Crystal & Space group & experimental value & Functional & Remark & Result \\
\hline
TbRhIn & P-62m & - & DFT (PBE) & 4f moments left out & magnetic moment per atom 0.00 Bohr magnetons per atom \\
Ra2HgBi2 & Cmc21 & - & r2SCAN+rVV10 & - & bulk modulus 28 GPa \\
RbTiCl3 & P-6m2 & - & r2SCAN+rVV10 & - & maximum atomic magnetic moment μ_max 0.71 Bohr magnetons; saturation magnetization 0.00 T; E(lowest non-FM order) − E(FM) -5 meV per magnetic atom \\
La7Ir2Sb2P4 & P-3m1 & - & the learned potential PET-MAD, at its own relaxed structure and not DFT's & - & equilibrium volume predicted by a machine-learned interatomic potential 28.05 Å^3/atom; formation energy ΔE_f with structures relaxed and evaluated by a machine-learned interatomic potential -1.467 eV atom⁻¹; energy relative to competing phases from a machine-learning potential at its own optimized geometries 47 meV/atom \\
W4P & P-4m2 & - & DFT (r2SCAN) & - & volume 15.3 Å^3/atom \\
Li2(N3)Cl & C222 & - & DFT (PBE) & - & magnetic moment per atom 0.00 Bohr magnetons per atom \\
K2BaGeSe4 & I-42m & - & HSEsol & - & calculated minimum direct band gap 2.72 eV; mass density 4.25 g/cc; decomposition energy (negative if stable) 32 meV/atom \\
Ca(OH)2·H2O & Cmc21 & - & r2SCAN+D3 & - & mass density 2.09 g/cc; decomposition energy (negative if stable) 21 meV/atom \\
half-Heusler HfIrAs & F-43m & - & DFT (r2SCAN) & - & heat of formation -1.00 eV atom⁻¹ \\
Zr8TiO & C2/m & - & DFT (r2SCAN) & - & volume 20.8 Å^3/atom \\
Ni4P7 & R3 & - & DFT (r2SCAN) & - & magnetic moment per atom 0.00 Bohr magnetons per atom \\
HfTaC2 & R-3m & HfTaC2 (alloy, Fm-3m): Young's modulus 523.8 GPa & DFT (r2SCAN) & - & shear modulus G 220 GPa; Young's modulus E 528 GPa \\
MnCrGeO6 & Pnc2 & - & r2SCAN+U & - & maximum atomic magnetic moment μ_max 2.63 Bohr magnetons; saturation magnetization 0.00 T; E(lowest non-FM order) − E(FM) -6 meV per magnetic atom \\
Ti2NbPb & P42/mmc & - & DFT (r2SCAN) & - & calculated bandgap 0.00 eV \\
SrHg(CO3)2 & P21/c & - & DFT (r2SCAN) & - & calculated bandgap 3.47 eV \\
Y2NbBe4S & P3m1 & - & hybrid DFT (HSE06) & - & calculated bandgap 0.00 eV \\